Within DFT-PBEsol, Sn₃S₂Se (space group P3̄m1, No. 164) (keeping the Cd₃S₂Se lattice) is found to have a bulk modulus of 116 GPa.
In₃As₂Sb (space group P2/m, No. 10) was studied in r2SCAN+D3(BJ), where its density of states within about 0.4 eV of the Fermi level equals 0.485 states/eV per atom.
HgMg₃S₃Se (space group P3m1, No. 156) was studied in DFT-PBEsol, where its hole mass (harmonic mean over directions) equals 0.405 m_e.
LiLaSn2O6 (space group P4/mmm) was studied in MACE-MPA-0 (machine-learned potential), where its bulk modulus equals 151 GPa.
ζ-FeZn₁₃ (+1.5% [100]/[010] shear strain) was studied in WC, where its density of states within about 0.4 eV of the Fermi level equals 0.297 states/eV per atom.
InCuH₂O₂ (space group P4̄m2, No. 115) was studied in MACE-MPA-0 (machine-learned potential), where its lowest optical phonon at the zone centre (negative if imaginary) equals -168.4 cm⁻¹.
Within AM05, B20 CoGe (space group P2₁3, No. 198) is found to have a volume of 12 Å³/atom.
La₁₂Co₆Pb (space group Im3̄, No. 204) was studied in DFT-PBE, where its formation energy equals -0.2 eV/atom.
Within PET-OMat-S (machine-learned potential), alpha-NiS (space group P6₃/mmc, No. 194) ((0001) plane strained biaxially by +2.4%, remaining dimensions unchanged) (remark: without LO-TO splitting) is found to have a highest zone-center phonon frequency of 258 cm-1. In the lab, unstrained NiS (R3m) shows a highest zone-centre phonon of 370 cm⁻¹ (Raman).
Within PBE0, Sn₇Si (space group P3m1, No. 156) ((101̄0) plane strained biaxially by +1.5%, remaining dimensions unchanged) (remark: doubtful: the step to a band edge, which was taken from another method's bands, may not hold here) is found to have a theoretical smallest direct gap of 0.368 eV.
Within DFT-PBEsol, In3Ga2P4As (space group Imm2) is found to have a hole mass (harmonic mean over directions) of 0.119 m_e.
Within DFT-PBEsol, LaHf₃Bi₅ (space group P6̄2m, No. 189) is found to have a density of states within about 0.2 eV of the Fermi level of 0.538 states/eV per atom.
HfSiC₂ (space group R3m, No. 160) (+2.25% [112̄0]/[11̄00] shear strain) was studied in DFT (LDA), where its lowest optical phonon at the zone centre (negative if imaginary) equals 122.8 cm⁻¹.
InGaPSb (space group P3m1) (-0.8% biaxial strain in the (0001) plane) was studied in DFT-PBE, where its density of states within about 0.2 eV of the Fermi level equals 0.182 states/eV per atom, its mean Fermi velocity equals 3.463 10⁵ m/s, its energy relative to the unstrained cell equals 1.180 meV/atom and its mean in-plane stress, positive in tension equals -0.749 GPa.
Ru₃RhCo₂Al₆ (space group Cm, No. 8) ((001) in-plane biaxial strain of -2.4%) was studied in DFT-PBEsol, where its energy relative to the unstrained cell equals 21.51 meV/atom and its mean in-plane stress, positive in tension equals -11.69 GPa.
NaO (space group Immm, No. 71) was studied in DFT-PBE, where its lowest optical phonon at the zone centre (negative if imaginary) equals 174.4 cm⁻¹.
Be3Al (space group P-6m2) was studied in DFT-r2SCAN, where its density of states within about 0.2 eV of the Fermi level equals 0.304 states/eV per atom and its mean Fermi velocity equals 8.550 10⁵ m/s.
Y₂HfSiO₇ (space group Cm, No. 8) was studied in DFT-r2SCAN, where its volume equals 15 Å³/atom.
Within DFT-PBE, HgSiO₃ (space group C2/m, No. 12) (at a pressure of 6 GPa) is found to have a lattice constant a of 14.05 Å, a lattice constant b of 2.792 Å, a lattice constant c of 5.923 Å, a density of 8.078 g/cm³ and a mean distance to the nearest neighbour of 1.821 Å.
Cd4SSe2Te (space group Pm) was studied in HSE06@PBE, where its theoretical band gap equals 1.0 eV.
Ag₄CuNiSn₂ (space group Pmm2, No. 25) was studied in MACE-MPA-0 (machine-learned potential), where its shear modulus (Hill average) equals 18.39 GPa, its Young's modulus (Hill average) equals 51.38 GPa, its Poisson's ratio (Hill average) equals 0.397, its longitudinal speed of sound in a polycrystal equals 3.384 km/s, its transverse speed of sound in a polycrystal equals 1.399 km/s and its elastic Debye temperature equals 181.6 K.
Within PET-MAD-S 1.6 (machine-learned potential), TaNbC₂ (space group P6̄m2, No. 187) ((0001) in-plane biaxial strain of -1.5%) is found to have an energy relative to the unstrained cell of 7.701 meV/atom and a mean in-plane stress, positive in tension of -7.166 GPa.
1144-type RbCaFe₄As₄ was studied in DFT-PBE, where its volume equals 19 Å³/atom.
wurtzite BN was studied in DFT-PBE (remark: without LO-TO splitting), where its highest zone-center phonon frequency equals 1111 cm-1. Experiment gives BN (hexagonal, AA' stacking, P63/mmc) a highest zone-centre phonon of 1367 cm⁻¹ (infrared spectroscopy).